Cl6LiRbSn (No. 149), -0.8% biaxial strain in the (0001) plane
functional: PET-OMat-S+D3(BJ) (machine-learned potential)
remark: without LO-TO splitting
highest Γ-point phonon frequency: 317 cm-1

BaGa3In (No. 119), +2% biaxial strain in the (001) plane
functional: r2SCAN
remark: without LO-TO splitting
highest Γ-point phonon frequency: 194 cm-1

Cd4SeTe4Zn (No. 119), -0.75% biaxial strain in the (001) plane
functional: PET-MAD-S 1.6 (machine-learned potential)
remark: without LO-TO splitting
highest Γ-point phonon frequency: 188 cm-1

rhombohedral vanadium sesquioxide, +2.4% uniaxial strain along [0001]
functional: SevenNet-0 (machine-learned potential)
remark: without LO-TO splitting
highest Γ-point phonon frequency: 604 cm-1

Ba2O8SrV2 (No. 166)
functional: PET-OMat-S+D3(BJ) (machine-learned potential)
remark: without LO-TO splitting
highest Γ-point phonon frequency: 881 cm-1

Sr2GaNbO6 (Fm-3m)
functional: PBEsol
remark: without LO-TO splitting
highest Γ-point phonon frequency: 841 cm-1

AuB4Ba2RhRu2 (No. 21)
functional: PET-OMat-S (machine-learned potential)
remark: without LO-TO splitting
highest Γ-point phonon frequency: 666 cm-1

NNbO2Sr (No. 108), +1% uniaxial strain along [110], other dimensions held
functional: SevenNet-l3i5+D3(BJ) (machine-learned potential)
remark: without LO-TO splitting
highest Γ-point phonon frequency: 888 cm-1

Ag3Pt (No. 12)
functional: HSE06
remark: without LO-TO splitting
highest Γ-point phonon frequency: 174 cm-1

AlAsSeSi (No. 156), +2% uniaxial strain along [11-20]
functional: HSE06+D3
remark: without LO-TO splitting
highest Γ-point phonon frequency: 502 cm-1

AlZn2 (No. 12)
functional: PET-OMAD-S (machine-learned potential)
remark: doubtful: it relaxed to a cell whose proportions differ from the given one's by over 8%; without LO-TO splitting
highest Γ-point phonon frequency: 308 cm-1

CsCl-type cesium iodide, at 0.5 GPa
functional: PET-OMAD-S (machine-learned potential)
remark: without LO-TO splitting
highest Γ-point phonon frequency: 61 cm-1
measured: CsI (Pm-3m) at ambient pressure: highest zone-centre phonon 63.7 cm⁻¹ (give or take 1.7)

CNSi2Zr4 (No. 164), on the lattice of Ti4Si2CN
functional: PBEsol
remark: without LO-TO splitting
highest Γ-point phonon frequency: 733 cm-1

AlNiTa (No. 74), on the lattice of TaAgAl
functional: PBEsol
remark: without LO-TO splitting
highest Γ-point phonon frequency: 438 cm-1

Si2Sn (No. 119), at 6 GPa
functional: r2SCAN
remark: without LO-TO splitting
highest Γ-point phonon frequency: 481 cm-1

LuO3 (No. 63), -2% biaxial strain in the (001) plane
functional: PBEsol
remark: without LO-TO splitting
highest Γ-point phonon frequency: 1184 cm-1

PdY (No. 63), -2.4% uniaxial strain along [010]
functional: r2SCAN
remark: without LO-TO splitting
highest Γ-point phonon frequency: 180 cm-1

Al2As3In2P (No. 160)
functional: PET-MAD-S 1.6 (machine-learned potential)
remark: without LO-TO splitting
highest Γ-point phonon frequency: 376 cm-1

AsLaPd (No. 109)
functional: PBEsol
remark: without LO-TO splitting
highest Γ-point phonon frequency: 241 cm-1

Cu4InMn (No. 216), +3% uniaxial strain along [110]
functional: PET-OMat-S (machine-learned potential)
remark: without LO-TO splitting
highest Γ-point phonon frequency: 314 cm-1

As4CdIn2Sn (No. 121)
functional: r2SCAN
remark: without LO-TO splitting
highest Γ-point phonon frequency: 225 cm-1

As2CsMg4P (No. 123)
functional: MACE-MPA-0 (machine-learned potential)
remark: without LO-TO splitting
highest Γ-point phonon frequency: 278 cm-1

Cu2In2SSe4Zn (No. 8)
functional: PET-OMat-S (machine-learned potential)
remark: without LO-TO splitting
highest Γ-point phonon frequency: 297 cm-1

BaBi2Hf (No. 166), +2% biaxial strain in the (0001) plane
functional: r2SCAN
remark: without LO-TO splitting
highest Γ-point phonon frequency: 119 cm-1